TbSm2Mn2Ge3 in Cmcm
functional: DFT-PBE
formation enthalpy: -0.60 eV per atom

NaCuO2 in Cmcm
functional: DFT-PBEsol
formation enthalpy: -1.03 eV per atom

Ga2NP in P3m1
functional: MACE-MPA-0+D3(BJ) (machine-learned potential)
formation enthalpy: -0.27 eV per atom

Ba2LaTaO6 in R-3
functional: MACE-MPA-0+D3(BJ) (machine-learned potential)
formation enthalpy: -3.33 eV per atom

PbCdTe2 in P-6m2
functional: rev-vdW-DF2
formation enthalpy: -0.14 eV per atom

Bi2CdS4 in I-42d
functional: DFT-PBE
formation enthalpy: -0.38 eV per atom

Pt3PdSi4 in Pm
functional: MACE-MPA-0 (machine-learned potential)
formation enthalpy: -0.66 eV per atom

MnFe2Pt9 in P4/mmm
functional: DFT (r2SCAN)
remark: doubtful: it includes the strain energy of another functional's geometry
formation enthalpy: -0.37 eV per atom

ZrNiGe2Si2 in F222
functional: PET-OMat-S (machine-learned potential)
formation enthalpy: -0.14 eV per atom

PbSiGe2 in Ima2, C2 order
functional: optB88-vdW
remark: doubtful: it includes the strain energy of another functional's geometry
formation enthalpy: 0.26 eV per atom

Mn2CoPt in P4/mmm
functional: DFT-PBEsol
formation enthalpy: -0.10 eV per atom

In3SbSeTe5 in Cm
functional: DFT-PBEsol
formation enthalpy: -0.23 eV per atom

H2TaNbO6 in R-3
functional: r2SCAN+rVV10
formation enthalpy: -2.16 eV per atom

Mg3SeTe2 in Imm2
functional: DFT (LDA)
formation enthalpy: -0.93 eV per atom

ZrTiNiSi3 in Amm2
functional: DFT-PBEsol
formation enthalpy: -0.61 eV per atom

ZnTeO4 in P2/c
functional: DFT-PBEsol
remark: doubtful: it includes the strain energy of another functional's geometry
formation enthalpy: -0.90 eV per atom

klockmannite CuSe
functional: MACE-MPA-0 (machine-learned potential)
formation enthalpy: -0.13 eV per atom
experimental value: formation enthalpy -39.6 kJ/mol, or -0.205 eV per atom (at 298 K, by calorimetry)

Sn2SiGe3 in P3m1
functional: r2SCAN+rVV10
formation enthalpy: 0.11 eV per atom

LiScAs2O7 in C2
functional: SevenNet-0 (machine-learned potential)
formation enthalpy: -1.97 eV per atom

CuFeSe2 in R-3m, C2/m symmetry prior to optimization
functional: DFT (r2SCAN)
remark: doubtful: it includes the strain energy of another functional's geometry
formation enthalpy: -0.11 eV per atom

InLiO in P4/mmm
functional: MS2
remark: doubtful: it includes the strain energy of another functional's geometry
formation enthalpy: -1.21 eV per atom

Nb2CN in P-3m1, ordering with P-3m1 symmetry, 8% of pairs unlike
functional: PW91
remark: doubtful: it includes the strain energy of another functional's geometry
formation enthalpy: -0.96 eV per atom

TiZrGe2O8 in I-4m2
functional: r2SCAN+rVV10
formation enthalpy: -2.64 eV per atom

Sr2YFe4O8 in Cmmm
functional: PBE+U
formation enthalpy: -2.32 eV per atom

Hf2Zr7Co2As4 in P4/mbm
functional: DFT-PBE
formation enthalpy: -0.82 eV per atom

Ga3Te4 in Fd-3m
functional: DFT-PBEsol
formation enthalpy: -0.15 eV per atom

CdMn2ZnS4 in Pm
functional: DFT-PBE
remark: not the ground state
formation enthalpy: -0.61 eV per atom

mawbyite (H2PbFe2As2O10), ferromagnetic configuration
functional: DFT (r2SCAN)
remark: doubtful: it includes the strain energy of another functional's geometry
formation enthalpy: -1.39 eV per atom

Ca2PbO4 in Pbam
functional: DFT (r2SCAN)
formation enthalpy: -2.40 eV per atom

CaPbTi2O6 in P4mm
functional: MACE-MPA-0 (machine-learned potential)
formation enthalpy: -2.86 eV per atom

Gd5CuBi3 in P-62m
functional: PBE+U
formation enthalpy: -0.67 eV per atom

ZrSiO4 in Pmc21
functional: DFT-PBE
formation enthalpy: -2.79 eV per atom
experimental value: ZrSiO4 (phase not stated): formation enthalpy -2033.4 kJ/mol (298 K)